Computed values

the Co-Ag compound CoAg<sub>3</sub> (#221) was studied in AM05, where its cell volume per atom equals 15 Å^3/atom.

the sodium chloride NaCl<sub>3</sub> (#166) (-0.5% [1-100] uniaxial strain) was studied in DFT-PBEsol, where its cell volume per atom equals 29 Å^3/atom.

the La-Cd-Sn compound La<sub>5</sub>Cd<sub>2</sub>Sn (#140) was studied in DFT-PBEsol, where its cell volume per atom equals 30 Å^3/atom.

Within DFT-PBEsol, Cd2GeSe4 (I-4) is found to have a cell volume per atom of 26 Å^3/atom.

Within DFT-PBEsol, Ca2ZrSnO6 (Pm) is found to have a cell volume per atom of 14 Å^3/atom.

TeAsI (#11) (biaxially strained by -1.2% in the (100) plane) was studied in HSE06+D3, where its cell volume per atom equals 33 Å^3/atom.

Within EAM (force field), the Pt-Ag compound Pt<sub>5</sub>Ag<sub>3</sub> (#38) (biaxially strained by -0.5% in the (001) plane) is found to have a cell volume per atom of 15 Å^3/atom.

UHg2 (P6/mmm) was studied in DFT-r2SCAN, where its cell volume per atom equals 23 Å^3/atom. When UHg2 (P6/mmm) is measured, the volume is 23.00 Å³/atom (diffraction).

Within MEAM (force field), the Co-Pd compound CoPd (#51) is found to have a cell volume per atom of 13 Å^3/atom.

W<sub>2</sub>S<sub>3</sub>Se (#160) (ordering with R3m symmetry, 15% of pairs unlike) was studied in rVV10, where its cell volume per atom equals 19 Å^3/atom.

scheelite LuVO<sub>4</sub> (+1.6% [100] uniaxial strain) was studied in DFT-r2SCAN, where its cell volume per atom equals 11 Å^3/atom. As measured, unstrained LuVO4 (I41/amd) has a volume of 12.80 Å³/atom (298 K, diffraction).

the zirconium titanium silicide Zr<sub>3</sub>Ti<sub>2</sub>Si<sub>3</sub> (#63) was studied in DFT-PBEsol, where its cell volume per atom equals 17 Å^3/atom.

the scandium indium aluminum nitride ScIn<sub>2</sub>AlN<sub>4</sub> (#123) was studied in DFT-PBEsol, where its cell volume per atom equals 11 Å^3/atom.

Within DFT-PBEsol, Ga<sub>5</sub>P<sub>4</sub>As (#166) is found to have a cell volume per atom of 17 Å^3/atom.

Within DFT-HSE06, Zr3Ga3Al2 (Pmmm) is found to have a cell volume per atom of 18 Å^3/atom.

the aluminum oxide AlO (#44) (biaxially strained by -2% in the (010) plane) was studied in DFT-HSE06, where its cell volume per atom equals 14 Å^3/atom.

Within PET-OMat-S (machine-learned potential), Si<sub>3</sub>Bi<sub>4</sub> (#215) is found to have a cell volume per atom of 32 Å^3/atom.

Within DFT-r2SCAN, La<sub>4</sub>AlSiNO<sub>8</sub> (#14) is found to have a cell volume per atom of 16 Å^3/atom.

Within PBE0, GdBi2O4Cl (P4/mmm) is found to have a cell volume per atom of 17 Å^3/atom. Experiment gives it a volume of 16.75 Å³/atom (diffraction).

Pb<sub>2</sub>SnSTe<sub>2</sub> (#139) (pressure: 3 GPa) was studied in DFT-PBEsol, where its cell volume per atom equals 29 Å^3/atom.

Within DFT-HSE06, Yb<sub>2</sub>O<sub>2</sub>S (#164) (pressure: 6 GPa) is found to have a cell volume per atom of 15 Å^3/atom.

Sn<sub>2</sub>Cd<sub>3</sub>Hg<sub>3</sub>Se<sub>2</sub>Te<sub>6</sub> (#1) was studied in DFT-r2SCAN, where its cell volume per atom equals 33 Å^3/atom.

Within DFT (LDA), chalcopyrite AgInSe<sub>2</sub> (#122) is found to have a cell volume per atom of 27 Å^3/atom. Measurements on it find a volume of 27.27 Å³/atom (diffraction).

Within DFT-r2SCAN, Na<sub>2</sub>ScBiSe<sub>2</sub>S<sub>2</sub> (#10) is found to have a cell volume per atom of 24 Å^3/atom.